DFT results

When Co$_{2}$FeNi [P4/mmm, no. 123] (lattice fixed to that of FePt$_{2}$Ni) is calculated with PBE, the resistivity times mean free path, ρλ (in the basal plane) is 7.548 10⁻¹⁶ Ω m² and the resistivity times mean free path, ρλ (along c) is 7.364 10⁻¹⁶ Ω m².
We ran PET-OMat-S (machine-learned potential) on B2 CuTi [Pm-3m, no. 221] and found that its shear modulus (Hill average) is 36.97 GPa, its Young's modulus (Hill average) is 100.8 GPa, its elastic constant C11 is 143.6 GPa, its elastic constant C12 is 112.7 GPa, its elastic constant C44 is 65.45 GPa and its Poisson's ratio (Hill average) is 0.363. Experiment gives CuTi (amorphous) a Poisson's ratio of 0.36 (293 K). Experiment gives CuTi (amorphous) a Young's modulus of 100 GPa.
We ran PBEsol on a sheet of GaIn$_{2}$Se$_{4}$ (in-plane ε$_{xx}$ = ε$_{yy}$ = -1.5%) and found that its density of states within about 0.2 eV of the Fermi level is 0.440 states/eV per atom, its energy relative to the unstrained cell is 2.482 meV/atom and its mean in-plane stress, positive in tension is -1.192 N/m.
When Ge$_{2}$SSe [Pmn2$_{1}$, no. 31] is calculated with r²SCAN+rVV10, the density is 4.735 g/cm³ and the mean distance to the nearest neighbour is 2.479 Å.
When TaReS2Te2 [P-6m2] is calculated with PBE+D3(BJ), the volume is 21.1 Å³/atom.
We ran PBE on aluminium nitride [Fm-3m, no. 225] (-1.5% biaxial strain parallel to (110)) (remark: without LO-TO splitting) and found that its top optical phonon is 502 cm-1. Measurements on AlN (F-43m) find a highest zone-centre phonon of 646 cm⁻¹ (film, infrared spectroscopic ellipsometry).
When CoCuRu [P3m1, no. 156] is calculated with MACE-MPA-0 (machine-learned potential), the elastic constant C44 is 76.51 GPa, the Poisson's ratio (Hill average) is 0.297, the longitudinal speed of sound in a polycrystal is 5.641 km/s, the transverse speed of sound in a polycrystal is 3.028 km/s and the elastic Debye temperature is 434.3 K.
When Hf$_{2}$N$_{5}$Zr$_{3}$ [C2/m, no. 12] is calculated with PET-OMat-S (machine-learned potential), the lowest optical phonon at the zone centre (negative if imaginary) is 107.0 cm⁻¹.
We ran MACE-MPA-0 (machine-learned potential) on lanthanum lutetium oxide [P3m1, no. 156] (+1.6% biaxial (0001) strain at constant perpendicular cell length) and found that its energy relative to the unstrained cell is 7.158 meV/atom and its mean in-plane stress, positive in tension is 4.703 GPa.
We ran MACE-MPA-0 (machine-learned potential) on AgTaO3 [Cmcm] (remark: doubtful: it relaxed to a cell whose proportions differ from the given one's by over 8%) and found that its energy of formation is -2.07 eV/atom.
When paraelectric LiNbO3 [R-3c] (+3% biaxial strain in the (0001) plane) is calculated with PBEsol, the calculated smallest direct gap is 2.553 eV. Measurements on unstrained LiNbO3 (R3c) find a smallest direct gap of 3.8 eV (single crystal, optical absorption).
When S$_{3}$SeSn$_{2}$ [P3m1, no. 156] is calculated with HSE06@PBE, the calculated band gap is 1.46 eV.
When cubic perovskite lead metastannate [Pm-3m, no. 221] is calculated with PBE (remark: doubtful: it includes the strain energy of another functional's geometry), the energy of formation is -1.33 eV/atom.
When GeO$_{2}$Pd [R-3m, no. 166] (+1.2% biaxial strain parallel to (0001)) is calculated with PBEsol, the density of states within about 0.2 eV of the Fermi level is 0.604 states/eV per atom, the mean Fermi velocity is 2.621 10⁵ m/s, the energy relative to the unstrained cell is 1.559 meV/atom and the mean in-plane stress, positive in tension is 2.129 GPa.
When Si3Sb4 [P63/m] is calculated with PBE, the density of states within about 0.4 eV of the Fermi level is 0.332 states/eV per atom.
When BiIn$_{2}$Ni$_{6}$Sb [Pmm2, no. 25] is calculated with r2SCAN, the lattice constant a is 4.197 Å, the lattice constant b is 5.162 Å, the lattice constant c is 7.300 Å, the density is 9.580 g/cm³ and the mean distance to the nearest neighbour is 2.502 Å.
When Cu2MnGaTe4 (copper manganese gallium telluride) [I-4] (+0.8% biaxial strain parallel to (001)) is calculated with PBEsol, the net moment is 0.50 μB/atom.
When CdCoIn$_{4}$ [I4/mcm, no. 140] is calculated with PBE, the lattice constant a is 6.854 Å and the lattice constant c is 11.23 Å.
When SiSn [R-3m] is calculated with PET-OMat-S (machine-learned potential), the energy of formation is 0.25 eV/atom.
We ran PBE on a sheet of ZrTiP2Cl2 (+1% biaxial strain in its plane) (remark: doubtful) and found that its work function is 5.58 eV.
We ran PBE on FeIn$_{2}$MnO$_{6}$ [P-6m2, no. 187] (strained +2.25% in shear between [0001] and [1-100]) and found that its net moment is 0.86 μB/atom.
We ran LDA on SnGe3 [P3m1] and found that its lowest optical phonon at the zone centre (negative if imaginary) is 41.70 cm⁻¹.
We ran MACE-MPA-0 (machine-learned potential) on Cd$_{4}$Mg$_{2}$S$_{3}$Se$_{3}$ [P3m1, no. 156] and found that its shear modulus (Hill average) is 15.25 GPa, its Young's modulus (Hill average) is 41.22 GPa, its elastic constant C11 is 67.58 GPa, its elastic constant C12 is 39.32 GPa, its elastic constant C13 is 31.41 GPa and its elastic constant C33 is 76.36 GPa.
When Ca$_{5}$Ni$_{9}$P$_{7}$ [P-6, no. 174] is calculated with PBE, the largest spin moment on one atom is 0.000 μB.
When chromium thiobromide [Pmmn, no. 59] is calculated with PBE (remark: doubtful), the mean electron mass is 0.55 m_e.
When Ag$_{2}$Al$_{3}$La [P6/mmm, no. 191] is calculated with PBEsol (remark: without LO-TO splitting), the top optical phonon is 382 cm-1.
When a sheet of hafnium(IV) selenide is calculated with RPBE, the mean electron mass is 0.32 m_e.
When Mo$_{3}$S$_{8}$W [Pmm2, no. 25] (strained +3.6% in shear between [100] and [010]) is calculated with HSE06, the calculated band gap is 1.34 eV.
When AlInSe$_{2}$ [Cm, no. 8] (-2% strain applied along the [100] axis) is calculated with PBE+D3(BJ), the volume is 24.3 Å³/atom.
We ran PET-MAD-S 1.6 (machine-learned potential) on Ge$_{5}$Si [Imm2, no. 44] (-1% strain applied along the [100] axis) and found that its lowest optical phonon at the zone centre (negative if imaginary) is 80.80 cm⁻¹.
We ran PBEsol on AsPReV [P3m1, no. 156] (1.5 GPa) and found that its volume is 14.0 Å³/atom.
When CoFe$_{2}$Pt [Pmmm, no. 47] is calculated with EAM (force field), the shear modulus (Hill average) is 40.34 GPa and the Young's modulus (Hill average) is 112.1 GPa.